Task: estimate the r2SCAN result for a (001)-oriented LaAsP surface in P2_1/c (slab thickness = 10.1 Å).
Answer: specific surface energy 1.04 J/m²

Task: estimate the PBEsol result for Pt3In in I4/mmm.
Answer: V/N 16.0 Å³ per atom
As measured, Pt3In (Pm-3m) has a volume of 15.86 Å³/atom (diffraction).